Computed values

TiYO3 (space group R3c, rhombohedral) by r2SCAN meta-GGA -> cell volume per atom 12 Å³/atom; vs experiment: TiYO3 (Pnma): volume 11.47 Å³/atom (127 K, diffraction)
LaY3O6 (space group R3), neutral O vacancy (site 2 of 2), 30-atom cell, from the pure elements by DFT (PBEsol) -> E_form 6.5 eV
BiCuYb (space group P63mc, hexagonal) by r2SCAN meta-GGA (remark: doubtful) -> formation energy from the elements -0.6 eV per atom
fergusonite TaLuO4 (space group C2/c, monoclinic), Ru_Lu center, sublattice concentration 1/4 by r2SCAN+rVV10 -> calculated energy gap between occupied and unoccupied states 0.860 eV
InZnSr6 (space group C2/m, monoclinic), Hf_Sr center (12-fold site), sublattice concentration 1/24 by PET-OMAD-S (machine-learned potential) -> energy of substitution 2.6 eV
NiS2, Ir_Ni center in a sheet, sublattice concentration 1/8 by PBEsol+DMFT -> max. long-lived d moment (PM state) 0.077 μ_B, largest instantaneous d-shell magnetic moment 0.971 μ_B
(0001)-oriented Ni3PtCo3 surface (space group P63/m, hexagonal), film 4.1 angstroms in thickness by MACE-MPA-0 (machine-learned potential) -> surface energy σ 1.9 J/m^2
(11-20)-oriented Al2GaBP4 surface (space group P3m1, trigonal), film 9.2 angstroms in thickness by HSE06 hybrid DFT -> ionization potential 5.6 eV
tolovkite (IrSbS) (space group P213), (001) surface, 9.0 Å film by HSE06 hybrid DFT -> calculated min. direct gap 0.952 eV
Sc5B (space group C2/m, monoclinic) by r2SCAN meta-GGA -> near-Fermi-level density of states (DOS, window half-width ≈ 0.4 eV) 1.303 states/eV per atom
ZnPt2Sc (space group I4/mmm, tetragonal), neutral Pt_Sc center, 32-site supercell by r2SCAN meta-GGA -> average outward relaxation of the first-neighbor shell around the defect -0.036 Å, max. displacement of host atoms 0.118 Å
V2Al2B (space group Amm2) by DFT-LDA (remark: doubtful: it includes the strain energy of another functional's geometry) -> ΔH_mix relative to V2B3 (Cmcm) and V2Al3 (Cmcm) 260.2 meV per atom
ZnAuHf4C2 (space group P-6m2, hexagonal), neutral Zn_Hf center (site 1 of 2), 32-atom host supercell, chemical potentials taken from the elemental phases by OFR2 (remark: doubtful: it includes the strain energy of another functional's geometry) -> E_form 2.9 eV
Co6FeGe (space group P-6m2, hexagonal) by TASK -> near-Fermi-level density of states (DOS, window half-width ≈ 0.4 eV) 0.913 states/eV per atom, spin polarization near the Fermi level -73.72 %, highest spin moment of any atom 2.969 μ_B
Ni2Co2Fe (space group R-3m, rhombohedral) by r2SCAN meta-GGA -> wavenumber of the lowest-lying optical phonon at the Brillouin zone centre (negative if imaginary) 84.54 cm-1
PtN2 (space group Pa-3), Ni substituting for N, 1 in 16 by DFT (PBEsol) -> calculated largest energy gap near the Fermi level 0.292 eV, calculated energy gap between occupied and unoccupied states 0.089 eV
Ta3Pt4 (space group I4/mmm), (110) surface, 11.9 Å film by WC -> WF 4.7 eV
stannite SnHgCu2S4, Cd_Cu center, with 12.5% cadmium by HSE06 hybrid DFT -> calculated largest energy gap near the Fermi level 0.559 eV, calculated energy gap between occupied and unoccupied states 0.000 eV; vs experiment: undoped SnHgCu2S4 (I-42m): band gap 0.83 eV (powder, UV/Vis/NIR diffuse reflectance)
CrNaSe2 (space group R3m, rhombohedral), As_Se center (site 2 of 2), sublattice concentration 1/14 by r2SCAN+rVV10 -> calculated largest energy gap near the Fermi level 0.742 eV, calculated energy gap between occupied and unoccupied states 0.000 eV
(0 0 1)-oriented Ti4C2O surface (space group C2/m, monoclinic), film 9.2 angstroms in thickness by PBEsol+DMFT -> max. long-lived d moment (PM state) 0.228 μ_B, largest instantaneous d-shell magnetic moment 1.551 μ_B, mass enhancement m*/m 1.209
HfSSe (space group C2/c, monoclinic), 2D sheet, 2-layer stack by HSE06+D3 -> energy of cleavage 0.3 J/m^2
(10-10)-oriented Ga2InRhSc4 surface (space group R-3m, rhombohedral), film 6.8 angstroms in thickness by r2SCAN meta-GGA -> near-Fermi-level density of states (DOS, window half-width ≈ 0.2 eV) 0.659 states/eV per atom
Ti3Ta2Al2C3 (space group R3m), Sn substituting for Al (next to 6 Al, 3 Ta and 3 Ti), 1 in 8 by r2SCAN+SOC -> near-Fermi-level density of states (DOS, window half-width ≈ 0.4 eV) 0.327 states/eV per atom
(1 0 0)-oriented Pt2CoW surface (space group I4/mmm, tetragonal), film 5.7 angstroms in thickness by BEEF-vdW -> WF 5.3 eV